Calculated properties

SnSi4CGe4 (Cm) (+0.8% biaxial strain in the (001) plane) was studied in r2SCAN, where its unit-cell edge length a equals 12.90 Å, its cell parameter along the b axis equals 3.824 Å, its c equals 9.370 Å, its calculated density equals 4.422 g/cm3, its average nearest-neighbor distance equals 2.245 Å and its minimum first-shell distance around Sn equals 2.250 Å.
Within PBEsol, MnFe2PtNi8 (Pmm2) is found to have a cell volume per atom of 11 Å³ per atom.
Within PBE, rock-salt HfC (Fm$\bar{3}$m, no. 225) (biaxially strained by -1% in the (001) plane) is found to have a density of states N(E) averaged over approximately E$_{F}$ ± 0.2 eV of 0.141 states/eV per atom, an energy difference ΔE with respect to the unstrained lattice of 4.984 meV per atom and a mean biaxial stress (tension positive) of -6.061 GPa.
Within r2SCAN, Pb$_{3}$NbZr$_{2}$O$_{9}$ (Cmmm, no. 65) (at 12 GPa) is found to have a cell volume per atom of 13 Å³ per atom.
MgZn$_{3}$HfO$_{6}$ (R3m, no. 160) was studied in SevenNet-l3i5 (machine-learned potential), where its cell volume per atom equals 12 Å³ per atom.
Within r2SCAN, ZrWN2 (R-3m) (remark: doubtful: it includes the strain energy of another functional's geometry) is found to have an E$_{form}$ of -0.9 eV/atom.
Within LDA, YSc2N3 (P-3m1) (+2% biaxial strain in the (10-10) plane) is found to have a density of states N(E) averaged over approximately E$_{F}$ ± 0.2 eV of 0.030 states/eV per atom.
A free-standing 2D crystal of WSSe (+1% equibiaxial in-plane strain) was studied in PBE, where its lowest ω$_{opt}$(Γ) (< 0 if imaginary) equals 195.6 cm⁻¹.
Within LDA, Sn$_{2}$PbSi (R3m, no. 160) is found to have a density of states N(E) averaged over approximately E$_{F}$ ± 0.2 eV of 0.161 states/eV per atom and an average band velocity magnitude at E$_{F}$ of 6.151 10⁵ m/s.
Within revPBE, GaAlBN$_{3}$ (P3m1, no. 156) (remark: doubtful: it includes the strain energy of another functional's geometry) is found to have an E$_{form}$ of -0.5 eV/atom.
Pt2SSe3 (P3m1) (+2.4% uniaxial strain along [11-20]) was studied in PBE+D3(BJ), where its average transverse strain equals -0.898 %.
Within rev-vdW-DF2, TiTaNb$_{2}$N$_{4}$ (P3m1, no. 156) (remark: doubtful: it includes the strain energy of another functional's geometry) is found to have an E$_{form}$ of -1.4 eV/atom.
CSi$_{3}$ (P$\bar{4}$m2, no. 115) was studied in MACE-MPA-0 (machine-learned potential) (remark: doubtful: it relaxed to a cell whose proportions differ from the given one's by over 8%), where its incompressibility equals 110 GPa.
Ti (Fm-3m) was studied in PBE, where its density of states N(E) averaged over approximately E$_{F}$ ± 0.2 eV equals 1.725 states/eV per atom, its average band velocity magnitude at E$_{F}$ equals 3.375 10⁵ m/s, its Voigt–Reuss–Hill shear modulus equals 37.83 GPa, its E$_{Hill}$ equals 101.5 GPa, its C$_{11}$ equals 133.6 GPa and its C$_{12}$ equals 94.20 GPa. Measurements on Ti (alpha, P63/mmc) find a Young's modulus of 105 GPa (polycrystal). Measurements on Ti (α, P63/mmc) find a shear modulus of 42 GPa (300 K).
LiAgGeS3 (P21) (-1% biaxial strain in the (001) plane) was studied in revPBE+D3(BJ), where its cell volume per atom equals 20 Å³ per atom.
Within HSE06, CdNi2O4 (Fd-3m) (spins ferromagnetic) is found to have a net magnetization of 0.3 μ_B/atom.
Ge$_{4}$SSe$_{3}$ (Pm, no. 6) (uniaxial strain ε = -1% along [010]) was studied in rev-vdW-DF2, where its electron band mass equals 0.25 m_0.
Within PBEsol, CsNiCl$_{3}$ (P6$_{3}$/mmc, no. 194) (uniaxial strain ε = +1.2% along [0001]) is found to have a cell volume per atom of 26 Å³ per atom. In the lab, unstrained CsNiCl3 (P63/mmc) shows a volume of 25.93 Å³/atom (100 K, diffraction).
Gd$_{2}$Os$_{2}$GaB$_{2}$ (C2/c, no. 15) was studied in PBE+U, where its cell volume per atom equals 16 Å³ per atom.
Within vdW-DF-cx, SrCaHf$_{2}$O$_{6}$ (P4/mmm, no. 123) is found to have a cell volume per atom of 14 Å³ per atom.
YSc$_{4}$InN$_{6}$ (Cm, no. 8) (+3.6% [010]/[001] shear strain) was studied in PBEsol, where its average nearest-neighbor distance equals 2.224 Å, its minimum first-shell distance around Sc equals 2.176 Å and its longest Sc–neighbour distance in the first coordination sphere equals 2.369 Å.
Mn$_{2}$OsC$_{2}$ (P4/mbm, no. 127) was studied in PBE, where its cell volume per atom equals 10 Å³ per atom.
Within PBEsol, Y$_{3}$Si$_{6}$N$_{11}$ (P4bm, no. 100) (biaxially strained by -0.75% in the (110) plane) is found to have a relative change in the (110) interplanar spacing of 0.261 %.
TaNbRu$_{6}$ (P4/mmm, no. 123) (+1.2% [001]/[110] shear strain) was studied in r2SCAN, where its density of states N(E) averaged over approximately E$_{F}$ ± 0.2 eV equals 1.097 states/eV per atom, its energy difference ΔE with respect to the unstrained lattice equals 1.258 meV per atom and its τ equals 2.244 GPa.